DFT results

- Be15MoO16 (space group Cm): r²SCAN average volume per atom 7.3 Å^3/atom
- cuprite-type disilver oxide, ISPIN = 1: r²SCAN average volume per atom 17.9 Å^3/atom; vs observed: Ag2O (Pn-3m): volume = 17.50 Å³/atom (diffraction)
- SrRhO3 (space group No. 140): r²SCAN average volume per atom 12.1 Å^3/atom
- Sc3MgN (space group Pm-3m): r²SCAN average volume per atom 18.4 Å^3/atom
- SnSe3 (space group No. 11): r2SCAN+rVV10 average volume per atom 27.2 Å^3/atom
- Pt2InSb (space group No. 187): r2SCAN+rVV10 average volume per atom 20.1 Å^3/atom
- yttrium(III) phosphate (YPO4) (space group No. 14): r²SCAN average volume per atom 11.3 Å^3/atom; vs observed: YPO4 (I41/amd): volume = 11.87 Å³/atom (diffraction)
- Ca5Al2Sb6 (space group Pbam): r2SCAN+rVV10 average volume per atom 28.9 Å^3/atom
- Li6Be3(BO3)4 (space group P-1): r²SCAN average volume per atom 8.5 Å^3/atom; vs observed: volume = 8.62 Å³/atom (293 K, diffraction)
- zinc titanium nitride (ZnTiN2) (space group No. 122): r²SCAN average volume per atom 11.9 Å^3/atom
- ordered Sr1.25Ca0.75Si (space group No. 6): r²SCAN average volume per atom 31.1 Å^3/atom
- Ru3Pt (space group No. 221): r²SCAN average volume per atom 13.9 Å^3/atom
- palladium ditelluride (PdTe2) (space group No. 164): r²SCAN average volume per atom 25.1 Å^3/atom; vs observed: volume = 23.90 Å³/atom (113 K, diffraction)
- In3PSe2S (space group No. 8): r2SCAN+rVV10 average volume per atom 23.6 Å^3/atom
- monoclinic niobium(IV) telluride (space group No. 12): rev-vdW-DF2 average volume per atom 26.2 Å^3/atom; vs observed: volume = 26.20 Å³/atom (diffraction)
- 2H ε-gallium monoselenide: r2SCAN+rVV10 average volume per atom 24.5 Å^3/atom; vs observed: volume = 24.14 Å³/atom (diffraction)
- Ga35VN36 (space group No. 156): r²SCAN average volume per atom 11.4 Å^3/atom
- ordered BePbSb0.5P1.5 (space group No. 5): r²SCAN average volume per atom 22.8 Å^3/atom
- CoSi31B16P16 (space group No. 5): r2SCANh average volume per atom 15.1 Å^3/atom
- Gd3Co4Ge4 (space group No. 71): r²SCAN average volume per atom 17.4 Å^3/atom
- ordered Mg0.5Cd2.5PCl3 (space group No. 164): r2SCAN+rVV10 average volume per atom 24.9 Å^3/atom
- TaNiB (space group No. 63): r2SCAN+rVV10 average volume per atom 10.9 Å^3/atom
- Ca2Al7 (space group No. 166): r²SCAN average volume per atom 20.1 Å^3/atom
- silicon ditelluride (SiTe2) (space group No. 43): r2SCAN+rVV10 average volume per atom 35.4 Å^3/atom